Compound	Space group	System	measured	Method	Remark	Result
Ba2GeS4	Ama2	-	-	DD-r2SCANH	-	theoretical direct band gap 4.642 eV
Ag2Se3Sn	Imm2	-	-	r²SCAN	without LO-TO splitting	ω_max(Γ) 243 cm-1
BrCoO6Sr	P312	-0.5% [0001] uniaxial strain	-	r²SCAN	-	total energy per atom referenced to zero strain 0.131 meV/atom; uniaxial stress σ (positive in tension) -0.685 GPa
Cd2S2Te3Zn3	Cm	-	-	PBEsol+D3	-	mean atomic volume 26.1 Å3/atom
scandium sesquitelluride	P21/m	-	Sc2Te3 (Fddd): volume 29.41 Å³/atom (298 K, diffraction)	SevenNet-0 (machine-learned potential)	-	mean atomic volume 30.7 Å3/atom
Al4Sc3Sn4Y	Cm	-	-	GGA-PBEsol	-	minimum optical phonon frequency ω_min at the Γ point (imaginary modes negative) 68.08 cm-1
dicobalt silicide	P-62m	-	-	PET-OMat-S (machine-learned potential)	without LO-TO splitting	ω_max(Γ) 499 cm-1
silicon dioxide	C2221	-	SiO2 (rutile (stishovite), P42/mnm): highest zone-centre phonon 967 cm⁻¹ (Raman scattering)	GGA-PBEsol	without LO-TO splitting	ω_max(Γ) 1234 cm-1
Al4CuRu3	P4/mmm	-	-	AM05	-	theoretical Eg 0.00 eV
calcium sulphide	R3m	-	CaS (Fm-3m): smallest direct gap 5.3 eV	evGW0@PBEsol	-	theoretical direct band gap 5.155 eV
In2LaMgZn	I4mm	-	-	GGA-PBEsol	-	bulk resistivity at room temperature 21.5 μΩ-cm
Al2MgO6Ti	R3	-	-	GGA-PBEsol	-	bulk modulus 207 GPa
LaO6Pb2Ta	R-3	-	-	r2SCAN+rVV10	-	formation energy -2.57 eV per atom
CaGeS4Tl2	I-42m	-	-	DFT-LDA	-	directional harmonic mean hole mass ⟨1/mh*⟩⁻¹ 0.458 m_0
Rb3AuI2	I4/mmm	-	-	GGA-PBEsol	-	Debye characteristic temperature from elastic data 102.5 K
Ti7MnGe4	C2/m	+0.8% biaxial strain in the (001) plane	-	GGA-PBEsol	-	d_max from Mn to its first coordination shell 2.560 Å; lattice strain perpendicular to the (001) planes -0.373 %
Pt5Rh	P2/m	-	-	HSE	-	theoretical Eg 0.00 eV
Al2FeRh3	P4/mmm	uniaxially strained by +3% along [100], zero transverse strain	-	optPBE-vdW	-	theoretical Eg 0.00 eV
AuSn	Pnma	-	AuSn (hexagonal, P63/mmc): formation enthalpy -30.5 kJ/mol (298 K)	HSE	-	formation energy -0.10 eV per atom
Al2CuNaSe4	I-4	-	-	PET-MAD-S 1.6+D3(BJ) (machine-learned potential)	-	C44 22.81 GPa; νH 0.353; longitudinal sound velocity vl (polycrystalline) 4.378 km s⁻¹; transverse sound velocity vt of the polycrystalline aggregate 2.087 km s⁻¹; Debye characteristic temperature from elastic data 244.0 K
HfO	P-62m	-	-	DFT-LDA	-	DOS within ~0.2 eV of EF 0.036 states/eV per atom
calcium hafnium oxide	Cmcm	-	-	mBEEF	-	mean atomic volume 12.5 Å3/atom
Cd5HgS3Se3	P3m1	-	-	GGA-PBEsol	-	arithmetic mean of the Voigt and Reuss shear moduli 16.19 GPa; E_Hill 44.31 GPa; C11 83.17 GPa; C12 44.96 GPa; C13 39.89 GPa
Ca4NPTe	Cmcm	-	-	r²SCAN	-	formation energy -1.43 eV per atom